{"compound": "LaFeO3", "space_group": "R-3c", "system": "at a pressure of 12 GPa", "method": "SCAN", "total magnetic moment per atom [Bohr magnetons per atom]": 0.7, "experimental value": "LaFeO3 (orthorhombic perovskite, Pnma) at ambient pressure: saturation moment per atom 0.0088 μB (single crystal, in a saturating field, weak ferromagnetic moment of canted antiferromagnet, bulk)"}
{"compound": "ferroelectric LiNbO3", "method": "SevenNet-0 (machine-learned potential)", "cell volume per atom [Å3/atom]": 11, "experimental value": "volume 10.55 Å³/atom (diffraction)"}
{"compound": "MoSeTe", "space_group": "P-6m2", "method": "rev-vdW-DF2", "effective mass of electrons [mₑ]": 0.70}
{"compound": "Mo4S7Se", "space_group": "Pm", "system": "+1.5% uniaxial strain along [010]", "method": "HSE06@PBE", "calculated electronic band gap [eV]": 1.2}
{"compound": "Cd2STe", "space_group": "P-4m2", "system": "under biaxial strain of +1.5% in the (110) plane, other dimensions fixed", "method": "DFT-LDA", "softest optical mode frequency at q = 0 (negative if unstable) [cm-1]": 41.62}
{"compound": "Li4SnSiAs4", "space_group": "Amm2", "system": "on the lattice of Li4SnSiP4", "method": "GGA-PBE", "density of states N(E) averaged over approximately EF ± 0.2 eV [states/eV per atom]": 0.220}
{"compound": "Ga2InAlP4", "space_group": "P3m1", "system": "P3m1 order with 30% unlike pairs", "method": "GGA-PBEsol", "energy relative to the P3m1 ordering with 40% unlike pairs [meV/atom]": -1.386}
{"compound": "monoclinic CoSb2", "system": "ε_biax = +3% in the (001) plane", "method": "GGA-PBEsol", "cell parameter a [angstrom]": 6.632, "cell length b [angstrom]": 6.511, "c-axis lattice parameter [angstrom]": 6.463, "mass density [g/cm^3]": 8.219, "mean NN distance [angstrom]": 2.519, "shortest Co–neighbor distance in the first coordination shell [angstrom]": 2.494, "experimental value": "CoSb2 (P21/c): a = 6.508, b = 6.388, c = 6.543 Å (powder, on the paper's own axes); unstrained CoSb2 (arsenopyrite, P21/c): density 8.37 g/cm³ (298 K)"}
{"compound": "La4AgAlSn2", "space_group": "C2/m", "method": "GGA-PBEsol", "avg. NN distance at the La site (15 neighbors) [angstrom]": 3.586}
{"compound": "GaAlN2", "space_group": "P3m1", "method": "GGA-PBEsol", "hole effective mass (harmonic mean over directions) [mₑ]": 0.671}
{"compound": "CsRbO", "space_group": "F-43m", "system": "ε_biax = -1.5% in the (001) plane", "method": "GGA-PBE", "effective mass of electrons [mₑ]": 0.34}
{"compound": "ScAlIn2N4", "space_group": "P2/m", "system": "-2% biaxial strain in the (001) plane", "method": "GGA-PBE", "cell volume per atom [Å3/atom]": 11}